Computed values

Crystal; Symmetry; Functional; V/N [A^3/atom]; experimental value
Rb2K3LiI6; C2/m; r2SCAN+rVV10; 42; -
Na6MgBr8; Fm-3m; r2SCAN+rVV10; 27; -
orthorhombic niobium tungsten boride (NbW₂B₄); Immm, No. 71; r2SCAN; 10; -
tetragonal yttrium palladium antimonide (Y₅Pd₂Sb); I4/mcm, No. 140; r2SCAN; 26; -
rhombohedral thallium lead manganese oxide (Tl₂PbMnO₆); R3, No. 146; r2SCAN; 14; -
orthorhombic C₃H₇CoNO₇; P2₁2₁2₁, No. 19; r2SCAN+U+rVV10; 10; volume 10.21 Å³/atom (293 K, diffraction)
tetragonal potassium magnesium tin sulfide (K₂MgSnS₄); I4̄, No. 82; r2SCAN+rVV10; 27; -
orthorhombic CH₄AgClN₂S; Pbca, No. 61; r2SCAN+rVV10; 12; volume 12.47 Å³/atom (100 K, diffraction)
rhombohedral lanthanum cobalt boride (La₅Co₂B₆); R3̄m, No. 166; r2SCAN; 17; -
Sc8P3OS3; R-3m; r2SCAN; 18; -
Ti9In3C2; P-3m1; r2SCAN; 16; -
weberite cadmium pyroantimonate; -; r2SCAN; 12; -
triclinic WCsH₂F₈; P1̄, No. 2; r2SCAN+U; 17; -
monoclinic C₉H₈BrIOSe; P2₁, No. 4; r2SCAN+rVV10; 13; volume 13.95 Å³/atom (293 K, diffraction)
RbH2SI; Pmma; r2SCAN+rVV10; 31; -
rhombohedral silver nickel chromium selenide (Ag₂NiCr₃Se₈); R3̄m, No. 166; r2SCAN; 21; -